First-principles data

Formula	Space group	Case	experiment	Method	Remark	Calculated band gap [eV]
BaSrHfS$_4$	Cmmm, No. 65	-	-	rVV10	-	0.77
Sn$_2$PbCdS$_4$	Cmmm, No. 65	-	-	rSCAN	-	0.00
Mo$_4$S$_2$Se$_5$Te	P3m1, No. 156	-	-	PBE0@PBE	-	1.31
C$_{26}$H$_{18}$N$_4$Ni	Cmc2$_1$, No. 36	pressure: 3 GPa	-	LDA	-	1.06
W3Se5Te	Cm	-	-	mTASK	-	1.45
In$_2$Ga$_5$P$_7$	R3m, No. 160	uniaxially strained by +3% along [0001]	-	r2SCAN	-	1.10
Sn$_2$C$_3$	Imm2, No. 44	-	-	rev-vdW-DF2	-	0.00
VI5	P-1	at 6 GPa	-	LDA	-	0.00
YGeNO$_2$	I2$_1$2$_1$2$_1$, No. 24	-	-	HSE06	-	2.21
thoreaulite (Ta$_2$SnO$_6$)	-	under biaxial strain of -4.5% in the (010) plane, other dimensions fixed	-	HSE06	-	2.68
HgZn$_4$Te$_5$	R3m, No. 160	uniaxially strained by +1% along [0001]	-	HSE06	-	1.22
RaSr$_2$RhO$_5$	Immm, No. 71	-	-	HSE06	-	0.00
C$_{10}$H$_4$N$_2$S$_2$	P$\bar{1}$, No. 2	(010) in-plane biaxial strain of -0.5%	-	LMBJ	-	2.21
CuPS$_3$	P4$_2$/mnm, No. 136	pressure: 2 GPa	CuPS3 (P42/mnm) at ambient pressure: band gap 2.2 eV (298 K, UV-vis diffuse reflectance)	r2SCAN	-	1.36
ZrPt$_2$S$_4$Te$_2$	C2/m, No. 12	-	-	r2SCAN	-	0.29
K$_2$PbSnGeS$_4$	Cm, No. 8	with the lattice vectors of K$_2$PbSnGeSe$_4$	-	HSE06	-	1.49
ScHfCoNi	F$\bar{4}$3m, No. 216	+2.25% shear, axes [001] and [110]	-	HSE06	-	0.00
Mn$_4$CuPdNi$_2$	Cmmm, No. 65	pressure: 10 GPa	-	PBEsol	-	0.00
K$_2$O$_8$IBr	I$\bar{4}$m2, No. 119	-	-	TPSS	-	2.73
stannite Cu$_2$CdGeSe$_4$	I$\bar{4}$2m, No. 121	-	band gap 1.2 eV (α, stannite type)	HSE06	-	0.95
HgZnSeTe	Pmn21	-0.5% uniaxial strain along [100]	-	r2SCAN	doubtful: the gap is so narrow that the bands may be crossed or inverted	0.03
Cr$_3$Co	Pm$\bar{3}$n, No. 223	-	-	mBEEF	-	0.00
Li$_2$PdSe$_2$	Cmc2$_1$, No. 36	-	-	HISS	-	1.41
KTlHg$_2$Sb$_2$	P$\bar{3}$m1, No. 164	-	-	HSE06	-	0.00
Sr$_2$RuMnO$_6$	I4/m, No. 87	-	-	PBEsol	not the ground state	0.00
TiV$_2$Cr	Fm$\bar{3}$m, No. 225	-	-	PBEsol	-	0.00
Al$_2$NP	R3m, No. 160	-	-	HSE06+D3(BJ)	-	0.32
Li3ScBi2	P-3m1	on the lattice of Li3YBi2	-	HSE06	-	0.00
Na$_2$ZrSeO$_6$	R$\bar{3}$, No. 148	-	-	HSEsol	-	3.39
C10H8Br2F2Sb2Pt	P-1	+1% biaxial strain in the (100) plane	-	HSE06+D3	-	0.93
Ca2ScBiO6	Fm-3m	-	-	DD-RSH-CAM	-	5.26
MgCu$_2$F$_8$	I422, No. 97	-	-	B3PW91	-	3.65